Simulation summary

(101)-oriented GaIn4Ti5 surface (P4/mmm), d_slab = 11.6 Å
functional: PBEsol
DOS near E_F (about ±0.2 eV): 0.939 states/eV per atom

Cu3Au4 (I4/mmm)
functional: PET-OMat-S (machine-learned potential)
single-crystal elastic constant C44: 49.18 GPa
Poisson's ratio ν_H in the Hill approximation: 0.426
polycrystalline longitudinal sound velocity: 3.283 km s⁻¹
polycrystalline shear wave velocity: 1.180 km s⁻¹
Debye temperature Θ_D from the average sound velocity: 160.6 K

AuAl2, (311) film, about 13 Å thick, with In for the outermost Al
functional: HSE06
calculated bandgap energy: 0.00 eV

(100)-oriented Al2Ga2Eu surface (I4/mmm), d_slab = 8.4 Å
functional: r2SCAN
magnetic moment per atom: 1.46 Bohr magnetons per atom

In2GaAl3Sb6 (Pm), Ge substituting for Sb (site 4 of 6), 1 in 24
functional: HSE06
remark: doubtful
substitutional energy: 1.07 eV

(001)-oriented SiSn surface (Fmmm), H-terminated 21.9 Å slab
functional: r2SCAN
nucleus-to-nucleus film thickness excluding hydrogen atoms: 20.11 Å
smallest separation between two non-hydrogen atoms: 2.422 Å

In3Ag2Au3 (P63/mcm)
functional: PBEsol
formation energy from the elements: -0.16 eV per atom

(110)-oriented half-Heusler MgLiN surface, d_slab = 8.8 Å
functional: sX-LDA
calculated bandgap energy: 1.80 eV
measured: bulk MgLiN (alloy, Fm-3m): band gap 3.3 eV

AlFe2Mn (F-43m), neutral antisite Al on the Mn sublattice, supercell size: 32 atoms
functional: r2SCAN
mean radial shift ⟨Δr⟩ of the defect's first neighbours (negative if inward): -0.001 Å
maximum displacement of a host atom from its unrelaxed position: 0.033 Å

TiPtAuCu (I-4m2)
functional: PBEsol
average volume per atom: 14.5 Å^3/atom

AcOBr (P4/nmm), (100) surface, 6.4 Å film
functional: r²SCAN+D3(BJ)-ATM
VBM depth below vacuum: 5.29 eV

Ta2Cr (I4/mmm)
functional: OFR2
DOS near E_F (about ±0.4 eV): 1.121 states/eV per atom

Nb2HfSnS8 (P2/m), neutral S vacancy (next to 1 Nb and 2 Sn), 24-atom supercell, elemental reference states
functional: MS-B86bl
remark: doubtful: it includes the strain energy of another functional's geometry
formation energy: 0.72 eV

CaSrBa2 (P4mm), Mg atom occupying a Ba lattice site (next to 8 Ba, 4 Ca and 2 Sr), site fraction 1/16
functional: HSE06
substitutional energy: 0.45 eV

Fe2W3MnB4 (Amm2)
functional: PBEsol
average volume per atom: 9.9 Å^3/atom

SnCu2Te3 (Cm), Li atom occupying a Sn lattice site, site fraction 1/5
functional: r2SCAN
DOS near E_F (about ±0.4 eV): 0.342 states/eV per atom